First-principles data

Nb₅S₈ [No. 149] was studied in DFT (r2SCAN), where its heat of formation equals -1.31 eV atom⁻¹. Within r²SCAN+U+rVV10, SnMnI₄ [No. 13] is found to have a D_calc of 5.02 g cm⁻³ and a decomposition energy ΔEd (compound minus competing phases) of 10 meV per atom. Within DFT (r2SCAN), the (100) surface of Hg2GeSiP4 [I-4] is found to have a surface energy γ of 0.77 J m-2. the TiPbO₃ (013) surface [No. 38] was studied in r²SCAN+rVV10, where its surface energy γ equals 1.13 J m-2. the patronite VS₄ (010) surface [No. 15] was studied in r²SCAN+rVV10, where its surface energy γ equals 0.16 J m-2. Within r²SCAN+rVV10, Bi₂SnLa₄ [No. 122] is found to have a bulk modulus B of 52 GPa. Within r²SCAN+rVV10, the GaTeCl (010) surface [No. 58] is found to have a surface energy γ of 0.13 J m-2. An interstitial Cl atom in Zr₅HfN₅ [No. 12] was studied in DFT (r2SCAN), where its change in the cell's net magnetic moment due to a single chlorine interstitial equals 0.00 μB. Within r²SCAN+U, TiGd₂O₅ [No. 62] is found to have a heat of formation of -3.71 eV atom⁻¹. monazite-type HoPO₄ was studied in hybrid DFT (HSE06), where its heat of formation equals -3.14 eV atom⁻¹. As measured, HoPO4 (I41/amd) has a formation enthalpy of -1972 kJ/mol (powder, 298.15 K, oxide-melt solution calorimetry). Within DFT (r2SCAN), the C14 Mg₂Y (21-30) surface [No. 194] is found to have an electron work function of 3.43 eV. HgP [C2/m] was studied in rev-vdW-DF2, where its net magnetic moment μ equals 0.00 μB per atom. Within DFT (r2SCAN), FeMo₄Hf₉ [No. 194] is found to have a G of 48 GPa and an elastic modulus (E) of 130 GPa. Within DFT (r2SCAN), Ag₂₄OS₇F₈ [No. 146] is found to have an effective hole mass mh* along the direction of largest mass of 2.12 m₀, an energy separation to the next band at the valence band maximum of 0.22 eV, a minimum energy spacing between the highest and second-highest valence bands near the band edge of 0.00 eV and a splitting between the spin-up and spin-down valence band maxima of 0.00 eV. Within the study of doping limits (r²SCAN+rVV10, against HSE06's band edges), VMg₂N₃ [No. 36] is found to have a CBM energy minus n-type Fermi-level pinning energy of -0.31 eV and an EF − EV at the p-type doping limit of 0.99 eV. Pd₈Ho₃Sb₄ [No. 225] was studied in DFT (r2SCAN), where its heat of formation equals -0.88 eV atom⁻¹.